DFT results

Formula; Symmetry; System; expt.; Method; Remark; Result
BaPdAlGa; R3m, rhombohedral; -; -; PET-MAD-S 1.6 (machine-learned potential); -; V/N 25 Å^3/atom
TaIr₂Ga; P4/mmm, tetragonal; -; -; PBEsol; -; V/N 15 Å^3/atom
Zr₃CoNi₂Si₃; P6̄2m, hexagonal; -; -; BEEF-vdW; -; average DOS within approximately ±0.2 eV of the Fermi level 0.567 states/eV per atom
LuCuGe; P6₃mc, hexagonal; -; -; PET-MAD-S 1.6 (machine-learned potential); without LO-TO splitting; highest optical phonon frequency at Γ 224 cm-1
Ba₄Au₂AsP; P2/m, monoclinic; -; -; r2SCAN; doubtful; conduction-band effective mass 0.32 m0
LaNi3Si; P4mm; on the lattice of LaPd3Si; -; revTPSS; -; average DOS within approximately ±0.2 eV of the Fermi level 0.876 states/eV per atom
Ge₂MnSe₄; R3̄m, rhombohedral; at a pressure of 1 GPa; -; r2SCAN+rVV10; -; V/N 21 Å^3/atom
Ta2O5; Pmmn; -3% biaxial strain in the (001) plane, other dimensions held; unstrained Ta2O5 (phase not stated): refractive index = 2.28 (at 400 nm); HSE06+BSE; -; "E_b^exc of the direct-exciton ground state 0.582 eV; index of refraction n at a wavelength of 589 nm accounting for electron-hole attraction 2.184"
GaAl₂InPAs₃; Pm, monoclinic; -; -; HSE06; -; enthalpy of mixing ΔH_mix from the Pmm2 end members GaAl₃PAs₃ and GaIn₃PAs₃ 6.351 meV atom⁻¹
FeCo3Ga4; P4/mmm; -; -; PBEsol; -; V/N 11 Å^3/atom
AuLi₂PSe₄; I4̄2m, tetragonal; -; -; PBEsol; doubtful; conduction-band effective mass 0.17 m0
MgLa2Ag; Fm-3m; -; -; PET-OMat-S (machine-learned potential); -; formation energy -0.2 eV per atom
Rb₃GaP₂O₈; C2/m, monoclinic; -; -; r2SCAN; -; conduction-band effective mass 0.49 m0
RuNi₂Si₃; P4/mmm, tetragonal; -; -; HSE06; -; calculated bandgap 0.0 eV
BaSrZn₂SiGe; P3m1, trigonal; -; -; r2SCAN; -; V/N 26 Å^3/atom
Fe₂CoNi₅; P2/m, monoclinic; -; -; PET-OMat-S (machine-learned potential); -; formation energy -0.1 eV per atom
CaGa₃; Pm3̄m, cubic; -; -; PBEsol; -; "crystal density 5.373 g/cm³; nearest-neighbor distance averaged over all atoms 3.009 Å; unit-cell edge length a 4.255 Å; Ga-site bond length averaged over the 12 nearest neighbours 3.009 Å"
stannite Cu₂HgSnS₄; -; -1.6% [100] uniaxial strain; unstrained Cu2HgSnS4 (I-42m): band gap = 0.9 eV (powder, diffuse reflectance); TPSSh; -; calculated bandgap 0.4 eV
ScPdCu₄; F4̄3m, cubic; -; -; PBEsol; -; "average DOS within approximately ±0.4 eV of the Fermi level 0.537 states/eV per atom; shear modulus (VRH average) 61.86 GPa; polycrystalline Young's modulus (Hill) 163.6 GPa; elastic modulus C11 236.7 GPa; elastic modulus C12 111.1 GPa; elastic modulus C44 61.26 GPa"
Cd2Ge2AsP3; C2; -2% uniaxial strain along [100]; -; r2SCAN; -; V/N 23 Å^3/atom
ordered Zr₂In₀.₅Ga₀.₅; C2/m, monoclinic; -; -; r2SCAN+SOC; -; V/N 21 Å^3/atom
tin dioxide (SnO₂); I4̄, tetragonal; -; SnO2 (P42/mnm): formation enthalpy = -577.6 kJ/mol (298 K); vdW-DF-C09; doubtful: it includes the strain energy of another functional's geometry; formation energy -1.2 eV per atom
barium antimonate (BaSb₂O₆); P4/mmm, tetragonal; +2% equibiaxial strain in (001); -; PBEsol; -; "average DOS within approximately ±0.2 eV of the Fermi level 0.264 states/eV per atom; strain-induced change in total energy 10.55 meV atom⁻¹; mean in-plane stress σ_∥ (positive = tensile) 5.727 GPa"
ScCu₄Ga; Cmmm, orthorhombic; constrained to the YCu₄Ga lattice; -; PBEsol; -; bulk resistivity at room temperature 17 μΩ·cm
ordered SnS₀.₂₅Se₀.₇₅; R3̄m, rhombohedral; -; -; PET-OMat-S (machine-learned potential); without LO-TO splitting; highest optical phonon frequency at Γ 196 cm-1
GaAlNP; Pmc2₁, orthorhombic; -; -; PBEsol; without LO-TO splitting; highest optical phonon frequency at Γ 695 cm-1
Sr2ZnO2Cl2; I4/mmm; -; -; r2SCAN+rVV10; -; formation energy -2.6 eV per atom
BaMg₂As₂; I4/mmm, tetragonal; -; -; sX-LDA; -; calculated lowest direct band-gap energy E_dir 1.346 eV
alpha-boron; -; -; B (amorphous): smallest direct gap = 2.08 eV (298 K, onset of direct absorption, tentative assignment, 0.37 um film, optical absorption); HSE06; -; calculated lowest direct band-gap energy E_dir 2.495 eV
ordered Si₀.₂₅Ge₀.₇₅C; P4̄3m, cubic; -; -; LDA; -; calculated bandgap 1.7 eV
Ta₃In; P4/mmm, tetragonal; -; -; HSE06; without LO-TO splitting; highest optical phonon frequency at Γ 187 cm-1
CsNa₂TaS₄; I4̄2m, tetragonal; -; -; PET-MAD-S 1.6 (machine-learned potential); -; B_0 24 GPa